With DFT (r2SCAN), we obtain for N_i^× in orthorhombic Sr3VN3 (Cmcm) (28-atom cell) (remark: doubtful: differences from other cells or methods may come from unequal k-meshes, smearings or other settings) a largest spin moment on one atom of 0.526 μB.
Calculations on VTaO4 (I41md) with DFT (r2SCAN) yield a largest spin moment on one atom of 1.622 μB.
Calculations on Sr2CuF8 (C2/m) with DFT-PBEsol yield a largest spin moment on one atom of 0.498 μB and a median energy of the optical transitions of 1.783 eV.
Calculations on Br_S (site 1 of 2) in a sheet of ZrTiSnS6 (1 in 24) with r2SCAN+rVV10 yield a largest spin moment on one atom of 0.153 μB.
Calculations on orthorhombic UWB4 (Cmmm) with DFT (LDA) (remark: doubtful) yield a largest spin moment on one atom of 0.000 μB.
Calculations on cubic Cs2TlMnCl6 (110) (Fm-3m) (7.5 Å film) with hybrid DFT (HSE06) yield a largest spin moment on one atom of 3.847 μB.
With hybrid DFT (HSE06), we obtain for trigonal CoAs2O6 (10-11) (P-31m) (9.1 Å film) (remark: not the ground state) a largest spin moment on one atom of 2.731 μB.
Calculations on monoclinic Fe2P2O7 (C2/m) with vdW-DF-cx yield a largest spin moment on one atom of 3.641 μB.
With HISS, we obtain for monoclinic Cu2BiO4 (C2/c) a largest spin moment on one atom of 0.725 μB.
Calculations on Nb_V in monoclinic V2CdCl6 (C2/m) (1 in 6) with DFT-PBEsol (remark: not the ground state) yield a largest spin moment on one atom of 3.113 μB.
With DFT (r2SCAN), we obtain for Na_Ta in rhombohedral Ba2LaTaO6 (R-3) (1 in 4) a largest spin moment on one atom of 0.437 μB.
With hybrid DFT (HSE06), we obtain for tetragonal CrPd5Te (P4/mmm) (remark: not the ground state) a largest spin moment on one atom of 3.607 μB.
With TASK, we obtain for LiMnBO3 (P-6) (remark: not the ground state) a largest spin moment on one atom of 4.618 μB.
Calculations on triclinic KH4MnO2Cl3 (P-1) with DFT (r2SCAN) yield a largest spin moment on one atom of 4.404 μB.
With AK13, we obtain for Ta_Zn in chalcopyrite-type ZnSnSb2 (1 in 8) a largest spin moment on one atom of 1.660 μB.
With PBEsol+U, we obtain for hexagonal Gd2O3 (P-3m1) a largest spin moment on one atom of 6.849 μB.
Calculations on monoclinic AgAuCu2F12 (C2) with DFT (r2SCAN) yield a largest spin moment on one atom of 0.904 μB and an energy of mixing from AgCuF6 and AuCuF6 in the P312 structure of -46.84 meV/atom.
Calculations on a (110)-oriented film of K2NiO2 (about 11 Å thick, with Co for the outermost Ni) with DFT-PBEsol (remark: doubtful: differences from other cells or methods may come from unequal k-meshes, smearings or other settings) yield a largest spin moment on one atom of 2.149 μB.
Calculations on v_Zn^× (site 1 of 5) in monoclinic MgZn5SSe5 (Pm) (24-atom cell) with DFT (LDA) yield a largest spin moment on one atom of 0.008 μB.
With DFT-PBEsol, we obtain for monoclinic SrAgCrTe3 (001) (P21/m) (9.4 Å film) a largest spin moment on one atom of 3.236 μB.
Calculations on monoclinic NiC2N2S2 (C2/m) with DFT (r2SCAN) yield a largest spin moment on one atom of 1.490 μB. In experiments on it, the ordered moment is 1.75 μB (for Ni, 1.5 K, neutron powder diffraction).
With r2SCAN+rVV10, we obtain for monoclinic BaV3O8 (P21/m) a largest spin moment on one atom of 0.702 μB.
With BEEF-vdW, we obtain for tetragonal Mg2Hg4MnZnTe8 (I-42m) a largest spin moment on one atom of 4.254 μB.
Calculations on a free-standing 2D crystal of orthorhombic VOBr2 (Immm) (3 layers) with HSE06+D3(BJ) yield a largest spin moment on one atom of 0.903 μB.
Calculations on monoclinic La2NiPtO6 (010) (P21/c) (8.5 Å film) with DFT-PBEsol yield a largest spin moment on one atom of 0.753 μB.
Calculations on Ba3NiS4 (R-3c) with DFT (r2SCAN) yield a largest spin moment on one atom of 1.142 μB.
With hybrid DFT (HSE06), we obtain for W substituting for Ca in CaF2 (Fm-3m) (1 in 8) (remark: doubtful: two programs disagree under PBEsol) a largest spin moment on one atom of 2.376 μB.
With BEEF-vdW, we obtain for hexagonal La4MnOS6 (P63mc) (remark: not the ground state) a largest spin moment on one atom of 4.267 μB.
Calculations on a free-standing 2D crystal of hexagonal NiCl2 (P63mc) (3 layers) with hybrid DFT (HSE06) yield a largest spin moment on one atom of 1.604 μB.
Calculations on rhombohedral NiGaO3 (100) (R-3) (8.2 Å film) with hybrid DFT (HSE06) yield a largest spin moment on one atom of 0.987 μB.
Calculations on Tl3CoCl5 (I4/mcm) with DFT-PBEsol (remark: doubtful: it relaxed to a cell whose proportions differ from the given one's by over 8%) yield a largest spin moment on one atom of 2.339 μB.
With DFT (r2SCAN), we obtain for cubic MnTiF6 (Fm-3m) a largest spin moment on one atom of 4.404 μB.